At the PET-OMat-S+D3(BJ) (machine-learned potential) level, the (110) surface of Mg2ZnN2 (space group I4/mmm) (11.1 Å film) shows a surface energy of 0.99 J/m². At the PBEsol level, the (010) surface of KHg2AlS4 (space group I222) (11.2 Å film) shows an ionization potential of 6.26 eV. According to DD-RSH-CAM, K₃InP₂ (space group #72) has a theoretical widest gap near the Fermi level of 1.790 eV and a theoretical gap between filled and empty levels of 1.790 eV. According to PET-MAD-S 1.6 (machine-learned potential), a neutral H interstitial in NbWIr6 (space group P-6m2) (24-atom cell, from the pure elements) has a formation energy of 0.89 eV. At the HSE06 level, a neutral aluminum vacancy defect (Vac(Al)) (next to 8 Al and 4 Mo) in Mo₂RuAl₅ (space group #123) (32-atom cell, from the pure elements) (remark: doubtful: it includes the strain energy of another functional's geometry) shows a formation energy of 1.51 eV. According to r2SCAN, a substitutional molybdenum impurity at the zirconium site (Mo(Zr)) (site 2 of 2) in Hf₄Zr₃N₈ (space group #12) (1 in 6) has a density of states within about 0.4 eV of the Fermi level of 0.259 states/eV per atom. According to HSEsol, chalcopyrite ZnGeAs₂ has a volume of 22.1 Å³ per atom. When it is measured, the volume is 22.40 Å³/atom (diffraction). According to HSE06, a (101̄0)-oriented ScCoGe surface (space group #189) (22.0 Å film) has a theoretical band gap of 0.00 eV. According to r2SCAN, Ir₂CuZn₃ (space group #10) has a bulk modulus of 192 GPa. At the LDA level, Hf₂ZrS₃Se₃ (space group #146) (remark: doubtful: it includes the strain energy of another functional's geometry) shows a formation energy of -1.51 eV per atom. According to PBEsol, a substitutional cobalt impurity at the iridium site (Co(Ir)) (next to 2 In and 10 Ir) in Ir₈In (space group #139) (1 in 24) has a density of states within about 0.4 eV of the Fermi level of 1.147 states/eV per atom, a spin polarisation near the Fermi level of -1.53 %, a net spin moment of the cell of 1.547 μB and a largest spin moment on one atom of 1.314 μB. According to LDA, a (112̄0)-oriented MgTlO₆I surface (space group #149) (10.4 Å film) has an ionization potential of 7.83 eV. At the HISS level, a (112̄0)-oriented ordered Cd₀.₂₅Hg₀.₇₅Te surface (space group #160) (9.2 Å film) (remark: doubtful: the cells may differ in a second way, such as a distortion that only some of them made, so their differences needn't come from the stated change) shows a theoretical smallest direct gap of 1.718 eV. At the r2SCAN level, MnNi₃Ga₂ (space group #164) shows an elastic constant C13 of 85.95 GPa, an elastic constant C33 of 297.7 GPa, an elastic constant C44 of 39.45 GPa, a largest spin moment on one atom of 3.804 μB, a Poisson's ratio (Hill average) of 0.381 and a longitudinal speed of sound in a polycrystal of 5.046 km/s. At the LDA level, Ti₅Co₆Cu (space group #12) shows a density of states within about 0.4 eV of the Fermi level of 0.936 states/eV per atom. At the mBEEF level, La7YCo3 (space group P3) shows a density of states within about 0.4 eV of the Fermi level of 1.104 states/eV per atom. At the PET-OMat-S (machine-learned potential) level, the (100) surface of SrHg2In2 (space group I4/mmm) (9.1 Å film) shows a surface energy of 0.45 J/m². According to BEEF-vdW, a substitutional iron impurity at the cobalt site (Fe(Co)) (7-fold site) in Ta₄Co₅Sb₅ (space group #82) (1 in 10) has a net spin moment of the cell of 1 μB and a largest spin moment on one atom of 0.934 μB. At the PBEsol level, a substitutional lithium impurity at the nickel site (Li(Ni)) (site 2 of 2) in FeCoNiB₃ (space group #8) (1 in 6) shows a density of states within about 0.4 eV of the Fermi level of 0.482 states/eV per atom, a spin polarisation near the Fermi level of -4.07 %, a net spin moment of the cell of 3.39 μB and a largest spin moment on one atom of 0.723 μB. At the AM05 level, neutral interstitial nitrogen (Nᵢ) in CrMoCN (space group #164) (32-atom cell) shows a density of states within about 0.4 eV of the Fermi level of 0.379 states/eV per atom. According to HSE06, a (100)-oriented orthorhombic LaYbO₃ surface (space group #62) (9.0 Å film) has a density of states within about 0.2 eV of the Fermi level of 0.592 states/eV per atom. At the HSE06 level, neutral interstitial yttrium (Yᵢ) in Y₆SbTe₃S₂ (space group #12) (36-atom cell, from the pure elements) (remark: doubtful: it includes the strain energy of another functional's geometry) shows a formation energy of 4.11 eV. At the MACE-MPA-0 (machine-learned potential) level, a (100)-oriented Rb₂PdP₂ surface (space group #63) (13.0 Å film) shows a surface energy of 0.28 J/m². According to r2SCAN, WPt₉In₂ (space group #123) has a lattice constant a of 3.987 Å and a lattice constant c of 12.00 Å. At the OFR2 level, ZrTiGe (space group #189) shows a density of states within about 0.4 eV of the Fermi level of 0.747 states/eV per atom. According to HSE06, Co2AgAl3 (space group P4/mmm) has a theoretical band gap of 0.00 eV. According to r2SCAN, a neutral Rh-on-Ti antisite in HfTiRh6 (space group P4/mmm) (32-atom cell, from the pure elements) has a formation energy of 2.84 eV. At the HISS level, Cd₅HgO₆ (space group #12) (remark: doubtful: the average over energy may be far from the value at the Fermi level itself, and can even change the other way) shows a density of states within about 0.4 eV of the Fermi level of 0.005 states/eV per atom. At the AM05 level, Au2Cu2SnBi (space group I4mm) shows a density of states within about 0.2 eV of the Fermi level of 0.309 states/eV per atom. According to HSE06, a substitutional hafnium impurity at the niobium site (Hf(Nb)) in η-Nb₃Cr₃C (1 in 12) has a substitution energy of 0.18 eV. According to PBEsol, a neutral barium vacancy defect (Vac(Ba)) in BaYCo₂O₅ (space group #123) (36-atom cell, from the pure elements) (remark: doubtful: two programs disagree under PBEsol) has a formation energy of 5.03 eV. According to WC, a (101̄0)-oriented Mg₆Pt₂Ag surface (space group #164) (11.9 Å film) has a work function of 3.38 eV.